First-principles data

With r2SCAN+rVV10, we obtain for Br$_2$MoP$_2$W (P$\bar{6}$m2) a calculated energy gap of 0.00 eV.

Calculations on CSi$_9$ (I$\bar{4}$) with HSE06@PBE yield a calculated energy gap of 1.33 eV.

With HSE06@PBE, we obtain for spinel CdGa2O4 (Fd-3m) a calculated energy gap of 3.27 eV. Measurements on CdGa2O4 (Fd-3m) find a band gap of 3.5 eV (powder, diffuse reflectance).

With DFT (PBEsol), we obtain for gamma-copper monobromide (F$\bar{4}$3m) a calculated energy gap of 0.44 eV. Experimentally, it has an optical gap of 2.96 eV (Z1).

With HSE06@PBE, we obtain for MoSSe (P6$_3$mc) a calculated energy gap of 1.11 eV. When MoSSe (P3m1) is measured, the band gap is 1.96 eV (film, 1 layer, 13 K, scanning tunnelling spectroscopy).

With BLYP, we obtain for a sheet of BiNbO$_6$Sn$_2$ a calculated energy gap of 2.85 eV.

With DFT (r2SCAN), we obtain for Al$_5$InN$_5$Sb (P3m1) ((0001)-plane biaxial strain: +2%) a calculated energy gap of 0.00 eV.

With r2SCAN+D3(BJ), we obtain for Ga2SeS (P-3m1) a calculated energy gap of 1.75 eV.

Calculations on NTaTi (P31m) with DFT (r2SCAN) yield a calculated energy gap of 0.00 eV.

With GW (G₀W₀@PBE), we obtain for wurtzite zinc monoxide (P6$_3$mc) (constrained to the MgO lattice) a calculated energy gap of 2.11 eV. In the lab, unstrained ZnO (hexagonal, P63mc) shows a band gap of 3.3 eV.

With HSE06@PBE, we obtain for Zr2N2S (P63/mmc) (+0.75% shear strain between [1-100] and [11-20]) a calculated energy gap of 1.64 eV. Measurements on Zr2N2S (P63/mmc) find an optical gap of 2.9 eV (film, nanostructure, 99 nm, ellipsometry).

Calculations on Hf$_2$N$_2$O (C2/c) with HSEsol yield a calculated energy gap of 3.14 eV.

With DFT (PBEsol), we obtain for InNi$_2$ (P6$_3$/mmc) (constrained to the Cu$_2$In lattice) a calculated energy gap of 0.00 eV.

Calculations on NbMoS2Se2 (P3m1) (-3.6% biaxial strain in the (0001) plane, other dimensions held) with DFT-LDA yield a calculated energy gap of 0.00 eV.

With HSE06@PBE, we obtain for CdO$_2$Sn (P4mm) (constrained to the MgSnO$_2$ lattice) a calculated energy gap of 1.02 eV.

Calculations on 2H-BaMnO3 (P63/mmc) (spins alternating (0001) planes) with DFT (PBE) yield a calculated energy gap of 1.95 eV.

With DFT (r2SCAN), we obtain for alpha-Si3N4 (P31c) (+1% biaxial strain in the (11-20) plane, other dimensions held) a calculated energy gap of 5.30 eV. As measured, unstrained Si3N4 (P31c) has an optical gap of 5.6 eV (powder, diffuse reflectance edge).

With HSE06@PBE, we obtain for Br$_4$PbSn (P2/m) a calculated energy gap of 2.73 eV.

With SCAN, we obtain for Ba$_2$Ge$_2$S$_3$Se$_3$ (C2/m) a calculated energy gap of 0.00 eV.

With DFT (PBEsol), we obtain for tetragonal rutile tin(IV) oxide ((001) plane strained biaxially by +3%, remaining dimensions unchanged) a calculated energy gap of 0.62 eV. Measurements on SnO2 (P42/mnm) find a band gap of 3.5 eV (n-type electrode).

With DFT (PBE), we obtain for ordered Nb$_{0.5}$Ta$_{0.5}$W (Cmm2) a calculated energy gap of 0.00 eV.

With PW91, we obtain for GaAlN2 (P3m1) (+0.5% biaxial strain in the (0001) plane) a calculated energy gap of 2.86 eV.

With GW (G₀W₀@PBE), we obtain for diamond cubic elemental silicon a calculated energy gap of 1.11 eV. Experiment gives it a band gap of 1.12 eV (cubic, 298 K).

Calculations on AlBIn$_2$Sb$_4$ (P$\bar{4}$m2) with vdW-DF-cx yield a calculated energy gap of 0.00 eV.